{"formula": "In3GaSb4", "sg": "P3m1", "case": "biaxially strained by +4.5% in the (0001) plane, cell otherwise fixed", "xc": "DFT-PBEsol", "remark": "doubtful", "density of states within about 0.2 eV of the Fermi level [states/eV per atom]": 0.054, "energy relative to the unstrained cell [meV/atom]": 39.33}
{"formula": "HfTiGe2", "sg": "R-3m", "xc": "DFT-r2SCAN", "density of states within about 0.2 eV of the Fermi level [states/eV per atom]": 0.234, "mean Fermi velocity [10⁵ m/s]": 4.580}
{"formula": "BiRuO3", "sg": "R3c", "case": "+1% (11-20) biaxial strain", "xc": "DFT-PBE", "density of states within about 0.2 eV of the Fermi level [states/eV per atom]": 0.644}
{"formula": "TiSe", "sg": "P63/mmc", "xc": "DFT (LDA)", "density of states within about 0.2 eV of the Fermi level [states/eV per atom]": 0.582}
{"formula": "PtNi3Si4", "sg": "P4/mmm", "xc": "DFT-PBE", "density of states within about 0.2 eV of the Fermi level [states/eV per atom]": 0.310}
{"formula": "Mn2Ir4HgGe", "sg": "R-3m", "case": "-1.5% (0001) biaxial strain", "xc": "DFT (LDA)", "density of states within about 0.2 eV of the Fermi level [states/eV per atom]": 0.630, "spin polarisation near the Fermi level [%]": 77.41, "largest spin moment on one atom [μB]": 3.267}
{"formula": "Ba3Hf3Al2P2", "sg": "P-4m2", "xc": "DFT-PBE", "density of states within about 0.2 eV of the Fermi level [states/eV per atom]": 1.510}
{"formula": "Ta4MoWCo2", "sg": "P4/mmm", "case": "+1.5% biaxial strain in the (110) plane", "xc": "DFT-PBE", "density of states within about 0.2 eV of the Fermi level [states/eV per atom]": 0.613, "spin polarisation near the Fermi level [%]": 51.81, "largest spin moment on one atom [μB]": 1.111, "energy relative to the unstrained cell [meV/atom]": 7.815, "mean in-plane stress, positive in tension [GPa]": 5.305}
{"formula": "NiSe", "sg": "P6_3/mmc", "case": "with the lattice vectors of NiS", "xc": "LAK", "density of states within about 0.2 eV of the Fermi level [states/eV per atom]": 0.513, "mean Fermi velocity [10⁵ m/s]": 4.514, "largest spin moment on one atom [μB]": 0.000}
{"formula": "Co2Ni2PtSi3", "sg": "Pm", "xc": "revPBE", "density of states within about 0.2 eV of the Fermi level [states/eV per atom]": 0.672, "spin polarisation near the Fermi level [%]": -17.58, "largest spin moment on one atom [μB]": 0.872}
{"formula": "BaAg2As2", "sg": "I4/mmm", "case": "+4.5% uniaxial strain along [100], other dimensions held", "xc": "DFT-PBEsol", "density of states within about 0.2 eV of the Fermi level [states/eV per atom]": 0.405, "energy relative to the unstrained cell [meV/atom]": 14.67, "uniaxial stress, positive in tension [GPa]": 4.518}
{"formula": "WTi3N4", "sg": "P-3m1", "xc": "WC", "density of states within about 0.2 eV of the Fermi level [states/eV per atom]": 0.404}
{"formula": "NbMoS3Se", "case": "isolated sheet", "xc": "DFT-PBEsol", "density of states within about 0.2 eV of the Fermi level [states/eV per atom]": 0.574}
{"formula": "Co3Al5", "sg": "Pm", "case": "-2% biaxial strain in the (001) plane", "xc": "DFT-PBEsol", "density of states within about 0.2 eV of the Fermi level [states/eV per atom]": 0.591, "mean in-plane stress, positive in tension [GPa]": -6.725}
{"formula": "Ti2HfCN2", "sg": "I4/mmm", "case": "-4.5% strain applied along the [001] axis", "xc": "DFT-r2SCAN", "density of states within about 0.2 eV of the Fermi level [states/eV per atom]": 0.334, "energy relative to the unstrained cell [meV/atom]": 45.73, "uniaxial stress, positive in tension [GPa]": -33.52}
{"formula": "C15 CaPt2", "sg": "Fd-3m", "case": "at 1.5 GPa", "xc": "DFT-r2SCAN", "density of states within about 0.2 eV of the Fermi level [states/eV per atom]": 0.656}
{"formula": "Au4In3Sn", "sg": "Pmm2", "case": "-3.6% strain applied along the [001] axis", "xc": "r2SCAN+rVV10", "density of states within about 0.2 eV of the Fermi level [states/eV per atom]": 0.296, "uniaxial stress, positive in tension [GPa]": -2.248}
{"formula": "Ag2In3", "sg": "C2/m", "case": "under an applied pressure of 0.5 GPa", "xc": "DFT (LDA)", "remark": "doubtful: the k-mesh, or the interpolation on it, may be too coarse", "density of states within about 0.2 eV of the Fermi level [states/eV per atom]": 0.353}
{"formula": "In4SSeTe4", "sg": "C2/m", "case": "under an applied pressure of 4 GPa", "xc": "PBE+D3(BJ)", "density of states within about 0.2 eV of the Fermi level [states/eV per atom]": 0.367}
{"formula": "RuCu2Al", "sg": "Fm-3m", "case": "with the lattice vectors of ZrCu2Al", "xc": "DFT-r2SCAN", "density of states within about 0.2 eV of the Fermi level [states/eV per atom]": 0.692, "mean Fermi velocity [10⁵ m/s]": 3.452}
{"formula": "CoSBr", "sg": "Pmmn", "xc": "DFT (LDA)", "density of states within about 0.2 eV of the Fermi level [states/eV per atom]": 0.271}
{"formula": "YNi2B2C", "sg": "I4/mmm", "case": "at 3 GPa", "xc": "DFT-PBE", "density of states within about 0.2 eV of the Fermi level [states/eV per atom]": 0.467, "Drude plasma energy (mean over directions) [eV]": 4.560, "Drude plasma energy (in the basal plane) [eV]": 4.777, "Drude plasma energy (along c) [eV]": 4.094, "resistivity times mean free path, ρλ (mean over directions) [10⁻¹⁶ Ω m²]": 10.20, "resistivity times mean free path, ρλ (in the basal plane) [10⁻¹⁶ Ω m²]": 9.324, "experiment": "YNi2B2C (I4/mmm) at ambient pressure: plasma energy 4.25 eV (by reflectance and electron energy loss), plasma energy 4.25 eV (reflectance and EELS)"}
{"formula": "VMn2Tl", "sg": "Fm-3m", "xc": "DFT-r2SCAN", "remark": "doubtful", "density of states within about 0.2 eV of the Fermi level [states/eV per atom]": 0.586, "mean Fermi velocity [10⁵ m/s]": 3.859, "spin polarisation near the Fermi level [%]": -31.04, "shear modulus (Hill average) [GPa]": 26.94, "Young's modulus (Hill average) [GPa]": 73.31, "elastic constant C11 [GPa]": 94.11}
{"formula": "NaCl-type AlSb", "xc": "DFT (LDA)", "density of states within about 0.2 eV of the Fermi level [states/eV per atom]": 0.556, "mean Fermi velocity [10⁵ m/s]": 9.001}
{"formula": "Pt3NiSi4", "sg": "Pm", "case": "+3% (001) biaxial strain", "xc": "DFT-r2SCAN", "density of states within about 0.2 eV of the Fermi level [states/eV per atom]": 0.239}
{"formula": "AlB2-type ZrB2", "case": "+1.2% strain applied along the [11-20] axis", "xc": "DFT (LDA)", "density of states within about 0.2 eV of the Fermi level [states/eV per atom]": 0.108}
{"formula": "PbRuO3", "sg": "I4/mcm", "xc": "LAK", "density of states within about 0.2 eV of the Fermi level [states/eV per atom]": 0.327, "spin polarisation near the Fermi level [%]": -65.37, "largest spin moment on one atom [μB]": 1.362}
{"formula": "Mo6GaP", "sg": "Pm-3", "xc": "DFT-r2SCAN", "density of states within about 0.2 eV of the Fermi level [states/eV per atom]": 0.427}
{"formula": "RhCo3", "sg": "P2_1/m", "case": "-4.5% (100) biaxial strain", "xc": "DFT (LDA)", "density of states within about 0.2 eV of the Fermi level [states/eV per atom]": 1.343, "spin polarisation near the Fermi level [%]": 4.09, "largest spin moment on one atom [μB]": 1.362, "mean in-plane stress, positive in tension [GPa]": -21.71}
{"formula": "BaTaO3", "sg": "Pm-3m", "case": "-2% (001) biaxial strain", "xc": "DFT-r2SCAN", "density of states within about 0.2 eV of the Fermi level [states/eV per atom]": 0.221}
{"formula": "B2 ScRu", "sg": "Pm-3m", "case": "+1% biaxial strain in the (111) plane", "xc": "DFT-PBE", "density of states within about 0.2 eV of the Fermi level [states/eV per atom]": 0.948, "mean Fermi velocity [10⁵ m/s]": 5.068, "energy relative to the unstrained cell [meV/atom]": 2.019, "mean in-plane stress, positive in tension [GPa]": 1.922}
{"formula": "GeSiCSn", "sg": "P3m1", "xc": "DFT-PBE", "density of states within about 0.2 eV of the Fermi level [states/eV per atom]": 0.215}